Computed values

| Crystal | Space group | Case | Theory | Remark | Result | lab value |
|---|---|---|---|---|---|---|
| Ti | Im-3m, cubic | - | EAM (force field) | - | average volume per atom 16.8 Å^3/atom | volume = 17.68 Å³/atom (298 K, diffraction) |
| Zn4SSe2Te | Pm, monoclinic | - | GGA-PBE | - | average volume per atom 24.1 Å^3/atom | - |
| B2 TiPd | Pm-3m, cubic | - | r²SCAN | - | average volume per atom 15.7 Å^3/atom | volume = 16.08 Å³/atom (diffraction) |
| Nb3Te4 | P63/m, hexagonal | - | WC | - | average DOS within approximately ±0.4 eV of the Fermi level 0.492 states/eV per atom | - |
| LiNbS3 | R3c, rhombohedral | - | GGA-PBE | - | harmonic mean of the directional hole effective masses 0.780 m_0 | - |
| Ba2Mn2Sb2O | P63/mmc, hexagonal | - | GGA-PBEsol | not the ground state | formation energy from the elements -0.94 eV per atom | - |
| TiMoN2 | P-6m2, hexagonal | - | PET-OMat-S (machine-learned potential) | - | VRH shear modulus G 202.0 GPa; Young's modulus E in the Hill approximation 498.9 GPa; elastic constant C11 573.9 GPa; elastic constant C12 183.7 GPa; elastic constant C13 165.7 GPa; elastic constant C33 645.4 GPa | - |
| Sb2STe2 | - | sheet, -0.75% biaxial strain in its plane | HSE | doubtful | IP 4.94 eV | - |
| Mg3Al2N4 | C2/c | +1% biaxial strain in the (100) plane | GGA-PBE | - | energy relative to the unstrained structure 1.560 meV per atom; average of the two in-plane principal stresses (tension taken as positive) 2.294 GPa | - |
| Zn2Sc2AlGaO8 | Pm, monoclinic | - | GGA-PBEsol | doubtful | harmonic mean of the directional hole effective masses 1.485 m_0 | - |
| Ga2InSbAs2 | P3m1 | - | PBE0 | doubtful: the run may have ended in a false, metastable or unconverged electronic or spin state | calculated band gap E_g 0.00 eV | - |
| BaTiO3 | Amm2 | +3% uniaxial strain along [010] | SCAN | - | energy relative to the unstrained structure 7.032 meV per atom; uniaxial normal stress (compression negative) 5.371 GPa | - |
| Al2PAs | Ima2 | - | GGA-PBEsol | - | electron band mass 0.30 m_0 | - |
| ScGa3O6 | R3, rhombohedral | - | SevenNet-l3i5 (machine-learned potential) | - | incompressibility 183 GPa | - |
| Sn2SSe | Pmc21, orthorhombic | - | rev-vdW-DF2 | doubtful | calculated band gap E_g 0.70 eV | - |
| GeSi2 | Imma, orthorhombic | - | LDA | without LO-TO splitting | highest-frequency Γ mode without LO–TO splitting 506 1/cm | - |
| LaYO3 | P-3m1, trigonal | +2.4% isotropic strain within the (0001) plane | RPBE+SOC | - | calculated E_g^dir 3.685 eV | - |
| RbC8 | P6/mmm, hexagonal | +2% isotropic strain within the (0001) plane | PBE+D3 | - | average DOS within approximately ±0.2 eV of the Fermi level 0.240 states/eV per atom; average of the two in-plane principal stresses (tension taken as positive) 11.78 GPa | - |
| ScNbO4 | P-4m2 | - | LDA | - | average volume per atom 10.0 Å^3/atom | - |
| LuDyFe4 | F-43m | -1.2% biaxial strain in the (001) plane | GGA-PBEsol | - | average volume per atom 14.3 Å^3/atom | - |
| AgLiTa2O6 | Cmmm, orthorhombic | at p = 12 GPa | HSE06@PBE | - | calculated E_g^dir 3.184 eV | - |
| Sn3Ge7 | R3m, rhombohedral | - | AM05 | doubtful | average DOS within approximately ±0.2 eV of the Fermi level 0.056 states/eV per atom | - |
| HgMg2SeTe2 | I-4m2, tetragonal | - | LDA | - | average volume per atom 30.1 Å^3/atom | - |
| Co3Cu4Al | P3m1 | - | GGA-PBE | - | calculated band gap E_g 0.00 eV | - |
| Si3C2Ge | I-4m2, tetragonal | - | r²SCAN | - | formation energy from the elements 0.14 eV per atom | - |
| AgBiAsI | Pmc21, orthorhombic | - | PET-OMAD-S (machine-learned potential) | doubtful: it relaxed to a cell whose proportions differ from the given one's by over 8% | VRH shear modulus G 10.64 GPa; Young's modulus E in the Hill approximation 28.25 GPa; maximum phonon frequency at Γ (simulation cell) 173.9 1/cm; ν_H 0.327; longitudinal acoustic velocity (polycrystalline average) 2.342 km/s; transverse sound velocity v_t of the polycrystalline aggregate 1.188 km/s | - |
| Cd2ZnS3 | Imm2 | - | GGA-PBE | - | harmonic mean of the directional hole effective masses 0.320 m_0 | - |
| ZrTiO4 | Cmmm, orthorhombic | -1.5% [001] uniaxial strain | LDA | - | average volume per atom 11.2 Å^3/atom | - |
| Mn3Sn | I4/mmm, tetragonal | +3.6% isotropic strain within the (001) plane | GGA-PBEsol | - | (001) out-of-plane strain -3.877 % | - |
| CuFeSn2O6 | R3, rhombohedral | - | GGA-PBE | - | lowest zone-center optical phonon frequency (negative if imaginary) 68.49 1/cm | - |
| VWCN | R3m | -1% uniaxial strain along [0001] | r²SCAN | - | average DOS within approximately ±0.2 eV of the Fermi level 0.432 states/eV per atom; avg. Fermi velocity v_F 4.576 10⁵ m/s; energy relative to the unstrained structure 1.226 meV per atom; uniaxial normal stress (compression negative) -3.687 GPa | - |
| NiMn2SnO6 | R3, rhombohedral | - | GGA-PBE | - | average volume per atom 10.8 Å^3/atom | - |